Q: What does r²SCAN+rVV10, Reuss's bound at 300 K give for rhombohedral GeTe?
A: The incompressibility is 31 GPa.
In experiments on it, the bulk modulus is 36.7 GPa (resonant ultrasound spectroscopy at room temperature).